First-principles data

* monoclinic RuCu₃Al₈ (space group C2, No. 5): MACE-MPA-0 (machine-learned potential) (remark: without LO-TO splitting) highest zone-center phonon frequency 336 cm⁻¹
* cubic ordered Mg₀.₇₅Zn₀.₂₅O (space group Pm-3m, No. 221), +1% biaxial strain parallel to (001): rigid-ion Morse (force field) (remark: without LO-TO splitting) highest zone-center phonon frequency 653 cm⁻¹
* monoclinic ordered GaSe₀.₈₇₅S₀.₁₂₅ (space group Cm, No. 8): MACE-MPA-0+D3(BJ) (machine-learned potential) (remark: without LO-TO splitting) highest zone-center phonon frequency 307 cm⁻¹
* 2H-SnS₂ (space group P-3m1, No. 164), -1% biaxial strain parallel to (0001): vdW-DF-cx (remark: without LO-TO splitting) highest zone-center phonon frequency 338 cm⁻¹ [experiment: unstrained SnS2 (P-3m1): highest zone-centre phonon = 339 cm⁻¹ (single crystal, room-temperature far-infrared reflectivity)]
* trigonal Hg₃Zn₂CdS₃Se₃ (space group P31m, No. 157): PET-OMAD-S (machine-learned potential) (remark: without LO-TO splitting) highest zone-center phonon frequency 294 cm⁻¹
* CuGaO2 (space group P63/mmc), on the lattice of CuInO2: PBEsol (remark: without LO-TO splitting) highest zone-center phonon frequency 586 cm⁻¹ [experiment: unstrained CuGaO2 (rhombohedral delafossite, R-3m): highest zone-centre phonon = 729 cm⁻¹ (Raman spectroscopy)]
* Cu2AuSb (space group F-43m): MACE-MPA-0 (machine-learned potential) (remark: without LO-TO splitting) highest zone-center phonon frequency 110 cm⁻¹
* orthorhombic Ni₃Au₂Cd₃ (space group Pmmm, No. 47), +0.8% biaxial strain parallel to (001): PBE (remark: without LO-TO splitting) highest zone-center phonon frequency 186 cm⁻¹